## K₂NiP₂ (space group Cmcm, orthorhombic)
r2SCAN+rVV10 results
total magnetic moment per atom: 0.00 μB per atom

## KBaFe2O6 (space group P4/mmm)
DFT-r2SCAN results
density of states at the Fermi level: 0.30 per eV per atom

## Na2Mn2BiAs (space group P4mm)
r2SCAN+rVV10 results
total magnetic moment per atom: 0.00 μB per atom

## Mg₂IrGa (space group F4̄3m, cubic)
DFT-r2SCAN results
volumetric mass density: 8.28 g/cm³
crystal binding energy relative to isolated atoms: 3.69 eV/atom
density of states at the Fermi level: 0.39 per eV per atom

## Cs₂Tl₂Al₃F₁₃ (space group P2/m, monoclinic)
r2SCAN+rVV10 results
total magnetic moment per atom: 0.00 μB per atom

## Re₅Os₃Pd₄ (space group P3m1, trigonal)
DFT-r2SCAN results
volume: 14.5 Å3/atom

## NiPdBi₂ (space group P3̄m1, trigonal)
DFT-r2SCAN results
formation energy: -0.13 eV/atom

## rubidium germanium chloride (space group R3m, rhombohedral)
evGW0 from PBE results
E_g^dir (evGW₀): 2.92 eV
expt.: RbGeCl3 (P21/m): optical gap 3.9 eV (powder, UV-visible absorption edge)